Calculated properties

Mg2ZnTeO6 (#146) by HSE06 -> volume per atom 10.7 Å³ per atom
MgTe3 (Im-3m) by r²SCAN -> volume per atom 29.8 Å³ per atom
PdZr2Se2S2 (#6) by vdW-DF3-opt2 -> volume per atom 22.0 Å³ per atom
Ga4P3SCl (#29) by r2SCAN+D4 -> volume per atom 21.6 Å³ per atom
HgSO3F (#2) by r2SCAN+D4 -> volume per atom 15.4 Å³ per atom
RbHTeO3 (#1) by PBE0 -> volume per atom 19.5 Å³ per atom
CaY3 (#221) by r²SCAN -> volume per atom 35.7 Å³ per atom
LiLa2Ru (#225) by r²SCAN -> volume per atom 24.1 Å³ per atom
lithium tetrahydroberyllate (Li2BeH4) (#227) by r²SCAN -> volume per atom 7.4 Å³ per atom [expt.: Li2BeH4 (P21/c): volume 8.76 Å³/atom (293 K, diffraction)]
Sr2ScHO3 (#107) by r²SCAN -> volume per atom 15.0 Å³ per atom
Cd2P3I (C2/c) by r2SCAN+rVV10 -> volume per atom 23.8 Å³ per atom [expt.: Cd2P3I (Cc): volume 23.74 Å³/atom (diffraction)]
LiSbSi2O6 (#15) by r2SCAN+rVV10 -> volume per atom 11.4 Å³ per atom
NbW (#67) by r²SCAN -> volume per atom 16.8 Å³ per atom
Ge2Te3I4 (#166) by r2SCAN+D4 -> volume per atom 35.9 Å³ per atom
NaThGeH (#187) by r²SCAN -> volume per atom 18.5 Å³ per atom
NaPF6 (R-3) by r2SCAN+rVV10 -> volume per atom 15.1 Å³ per atom [expt.: NaPF6 (Fm-3m): volume 13.79 Å³/atom (diffraction)]
NaOH (P21/c) by r2SCAN+rVV10 -> volume per atom 9.7 Å³ per atom [expt.: NaOH (P21/m): volume 10.98 Å³/atom (diffraction)]
tetradymite (Bi2Te2S) (#166) by r2SCAN+rVV10 -> volume per atom 31.9 Å³ per atom [expt.: volume 32.29 Å³/atom (diffraction)]
ScTaC2 (R-3m) by r²SCAN -> volume per atom 11.7 Å³ per atom
KAgTe (P4/nmm) by r2SCAN+rVV10 -> volume per atom 29.8 Å³ per atom
MoCu3Be8 (P3m1) by r²SCAN -> volume per atom 9.3 Å³ per atom
CaLaPt2Sb2 (P-3m1) by r²SCAN -> volume per atom 25.0 Å³ per atom
LiPdH2 (#141) by r²SCAN -> volume per atom 8.2 Å³ per atom
Ba3Ag2Ge2Te (R-3m) by PBEsol -> volume per atom 30.8 Å³ per atom
CuSbS2 (Pnma) by r²SCAN -> volume per atom 22.3 Å³ per atom [expt.: volume 20.70 Å³/atom (diffraction)]
BiTeAt (#164) by rev-vdW-DF2 -> volume per atom 39.5 Å³ per atom
Rb2ZrOCl4 (#123) by r2SCAN+rVV10 -> volume per atom 28.0 Å³ per atom
PrMg2PdZn2 (#38) by r²SCAN -> volume per atom 19.9 Å³ per atom
Cs2LiPO4 (#36) by r2SCAN+rVV10 -> volume per atom 17.2 Å³ per atom
Sc4Ge2C (I4/mmm) by r²SCAN -> volume per atom 19.0 Å³ per atom
Cs2PdCl4F (Amm2) by r²SCAN -> volume per atom 31.1 Å³ per atom
RaBa (#166) by r²SCAN -> volume per atom 70.5 Å³ per atom